Na3CoO3 (P-1): theory against experiment

### Volume
| source | value | notes |
|---|---|---|
| PBE | 14.15 Å³/atom | calculated |
| r2SCAN | 13.53 Å³/atom | calculated |
| r²SCAN+U | 13.58 Å³/atom | calculated |
| expt. | 13.78 Å³/atom | diffraction |